| Compound | Symmetry | Case | observed | Method | Remark | Theoretical minimum vertical band gap [eV] |
|---|---|---|---|---|---|---|
| Li2NbO6Ta | R3, No. 146 | +1.5% biaxial strain in the (0001) plane | - | HSE06@PBE | - | 6.017 |
| HfSiO4 | I-4 | on the lattice of GeSiO4 | - | PBE | - | 5.363 |
| AlN3ScY | Imm2, No. 44 | - | - | SCAN | - | 1.540 |
| Mo4SSeTe6 | P3m1, No. 156 | - | - | rev-vdW-DF2 | doubtful: the gap is so narrow that the bands may be crossed or inverted | 0.075 |
| Li2O | Fm-3m, No. 225 | +3.6% biaxial strain in the (110) plane, other dimensions held | - | HSE06+D3(BJ) | - | 6.488 |
| Ba2N2Zn | I4/mmm, No. 139 | - | - | HSE06@PBE | - | 1.262 |
| Sc2SeTe2 | - | nanosheet | - | HSE06 | - | 1.682 |
| LaO4P | Cmcm, No. 63 | - | LaO4P (P21/c): optical gap 8.0 eV (host exciton creation energy near 10 K) | LDA | - | 4.255 |
| Ge2SeSn2Te3 | Cm, No. 8 | +1.5% uniaxial strain along [001], other dimensions held | - | HSE06@PBE | - | 0.745 |
| NbO5Ta | Pmc21, No. 26 | -1.5% uniaxial strain along [010] | - | HSE06@PBE | - | 4.561 |
| S7SeSnW3 | P3m1, No. 156 | - | - | GLLB-SC | - | 1.063 |
| KLaNBr | R3m | +1.6% biaxial strain in the (11-20) plane | - | AM05 | - | 2.688 |